DFT results

indium gallium aluminum phosphide (InGa₃AlP₅) (space group Imm2), As-for-P substitution (As_{P}) (site 3 of 5), with 4% arsenic; HSE06; calculated widest gap near the Fermi level 2.092 eV; calculated gap between filled and empty levels 2.092 eV
SrHF (space group P4/nmm), Br-for-F substitution (Br_{F}), 1/8 substitution; B3LYP; calculated widest gap near the Fermi level 4.378 eV; calculated gap between filled and empty levels 4.378 eV
SiO₂ (space group Cmc2₁), F-for-O substitution (F_{O}) (site 2 of 5), 1/16 substitution; r2SCAN; calculated widest gap near the Fermi level 4.634 eV; calculated gap between filled and empty levels 0.717 eV [experimental value: undoped SiO2 (phase not stated): band gap 9.0 eV (300 K)]
Ga2SeS (space group P-6m2); HSE12; calculated widest gap near the Fermi level 2.225 eV; calculated gap between filled and empty levels 2.225 eV
strontium calcium lead telluride (SrCa₂PbTe₄) (space group P2/m), Bi-for-Te substitution (Bi_{Te}) (next to 3 Ca, 1 Pb and 2 Sr), 1/16 substitution; DD-PBE0 (remark: doubtful: the k-mesh, or the interpolation on it, may be too coarse); calculated widest gap near the Fermi level 1.604 eV; largest spin moment on one atom 0.294 μB
Pb₇S₂Se₅ (space group C2/m), P-for-S substitution (P_{S}), 1/6 substitution; HSE06; calculated widest gap near the Fermi level 0.700 eV; calculated gap between filled and empty levels 0.000 eV
Mg₂SiO₄ (space group P3̄m1), Pt-for-Mg substitution (Pt_{Mg}) (site 2 of 2), with 6.25% platinum; HSEsol; calculated widest gap near the Fermi level 3.048 eV; calculated gap between filled and empty levels 3.048 eV; net spin moment of the cell 2 μB; largest spin moment on one atom 1.330 μB [experimental value: undoped Mg2SiO4 (forsterite, Pnma): band gap 8.4 eV (single crystal)]
In₃Ga₅Se₅S₃ (space group P3m1), P-for-Se substitution (P_{Se}) (site 5 of 5), 1/15 substitution; r2SCAN+D3(BJ); calculated widest gap near the Fermi level 0.870 eV; calculated gap between filled and empty levels 0.000 eV
Mg3Al2Si3O12 (space group Ia-3d); optB86b-vdW; calculated widest gap near the Fermi level 5.318 eV; calculated gap between filled and empty levels 5.318 eV [experimental value: band gap 8.7 eV (pyrope, 300 K, normal-incidence specular reflectance)]
YScAs2O8 (space group I-4m2), neutral As vacancy (site 1 of 2), 36-atom cell; LDA; calculated widest gap near the Fermi level 2.860 eV; calculated gap between filled and empty levels 0.000 eV
Cu₃NbS₂Te₂ (space group Cmm2), neutral Nb vacancy (V_{Nb}), calculated in a cell of 32 atoms; HSE06 (remark: doubtful: the moment doesn't fit the electron count, so bands are partly filled on this k-mesh); calculated widest gap near the Fermi level 0.817 eV; calculated gap between filled and empty levels 0.000 eV; net spin moment of the cell 1.5 μB; largest spin moment on one atom 0.248 μB
α-GeTe (space group R3m), Bi substituting for Ge, 1 in 27; HSE06 (remark: doubtful: the k-mesh, or the interpolation on it, may be too coarse); calculated widest gap near the Fermi level 0.769 eV [experimental value: undoped GeTe (R3m): optical gap 0.5 eV]
RbGeSbBr6 (space group P312), neutral F interstitial, 27-atom cell; HSE06; calculated widest gap near the Fermi level 2.458 eV; calculated gap between filled and empty levels 0.019 eV; largest spin moment on one atom 0.056 μB
Ga₄Al₄ON₇ (space group Cm), widely separated impurity pair; SCAN+rVV10; calculated widest gap near the Fermi level 2.303 eV; calculated gap between filled and empty levels 0.000 eV
copper indium aluminum oxide (CuInAl₄O₈) (space group F4̄3m), neutral In antisite on the Al site (In_{Al}), calculated in a cell of 56 atoms; B3PW91; calculated widest gap near the Fermi level 2.032 eV; calculated gap between filled and empty levels 2.032 eV
potassium sodium zinc oxide (KNaZn₃O₄) (space group Cm), neutral Zn vacancy (V_{Zn}) (site 3 of 3), calculated in a cell of 27 atoms; DD-r2SCANH (remark: doubtful); calculated widest gap near the Fermi level 1.568 eV
cesium neptunium bromide (Cs₂NpBr₆) (space group Fm3̄m), K-for-Cs substitution (K_{Cs}), 1/8 substitution; r2SCANh (remark: doubtful); calculated widest gap near the Fermi level 2.521 eV; calculated gap between filled and empty levels 2.521 eV
LiHZnCO₄ (space group Pmn2₁), Se-for-O substitution (Se_{O}) (site 3 of 4), 1/16 substitution; N12; calculated widest gap near the Fermi level 3.311 eV; calculated gap between filled and empty levels 3.311 eV
ordered Zr₀.₂₅Ti₀.₇₅Se₂, neutral Ti vacancy (V_{Ti}) in a sheet, calculated in a cell of 36 atoms; HSE06 (remark: doubtful: a hybrid seldom loses a moment, so this one has probably kept a false state from its start); calculated widest gap near the Fermi level 0.447 eV; net spin moment of the cell 0.000 μB; largest spin moment on one atom 0.000 μB
Cd₆ZnS₂Se₅ (space group R3m); HSE06; calculated widest gap near the Fermi level 1.589 eV; calculated gap between filled and empty levels 1.589 eV
Ca2AgO6I (space group R3), neutral I interstitial, 30-atom cell; HSE06; calculated widest gap near the Fermi level 0.915 eV; calculated gap between filled and empty levels 0.000 eV
In₅Ga₂P₂As₅ (space group Imm2); HSE06; calculated widest gap near the Fermi level 0.877 eV; calculated gap between filled and empty levels 0.877 eV
HgZnSSe (space group Pm), neutral S vacancy (V_{S}) (next to 3 Hg and 1 Zn), calculated in a cell of 32 atoms; N12; calculated widest gap near the Fermi level 1.076 eV; calculated gap between filled and empty levels 1.076 eV
indium gallium aluminum nitride (In₃GaAl₄N₈) (space group Cm); RS-DDH; calculated widest gap near the Fermi level 2.554 eV; calculated gap between filled and empty levels 2.554 eV
W3MoSe7Te (space group Pm), neutral Te-on-Se antisite (site 4 of 7), 24-atom cell; r2SCAN+D3(BJ)-ATM; calculated widest gap near the Fermi level 1.003 eV; calculated gap between filled and empty levels 1.003 eV
lithium ruthenium hydride (Li₄RuH₆) (space group R3̄c), neutral H vacancy (V_{H}), calculated in a cell of 44 atoms; HSE06; calculated widest gap near the Fermi level 1.679 eV; calculated gap between filled and empty levels 1.679 eV; net spin moment of the cell 1 μB; largest spin moment on one atom 0.178 μB
ordered Cs₁.₅Li₁.₅As (space group R3̄m); DSH; calculated widest gap near the Fermi level 2.156 eV; calculated gap between filled and empty levels 2.156 eV
ZrSn₂S₄Se₂ (space group C2/m); DD-r2SCANH; calculated widest gap near the Fermi level 1.387 eV; calculated gap between filled and empty levels 1.387 eV
silver aluminum telluride (AgAlTe₂) (space group I4̄2d), Ir-for-Ag substitution (Ir_{Ag}), 1/10 substitution; PBEsol; calculated widest gap near the Fermi level 0.239 eV; calculated gap between filled and empty levels 0.239 eV [experimental value: undoped AgAlTe2 (I-42d): band gap 2.3 eV]
Co4B6O13 (space group I-43m); HSE06 (remark: not the ground state); calculated widest gap near the Fermi level 4.587 eV; calculated gap between filled and empty levels 4.587 eV; largest spin moment on one atom 2.625 μB
sodium strontium indium bromide (NaSr₂InBr₆) (space group R3), neutral Sr vacancy (V_{Sr}) (site 1 of 2), calculated in a cell of 30 atoms; PBEsol; calculated widest gap near the Fermi level 1.690 eV; calculated gap between filled and empty levels 1.690 eV
ordered Sr₀.₅Ca₀.₅Te₂ (space group P4/nbm), neutral Ca antisite on the Te site (Ca_{Te}), calculated in a cell of 24 atoms; HSE06; calculated widest gap near the Fermi level 0.987 eV; calculated gap between filled and empty levels 0.987 eV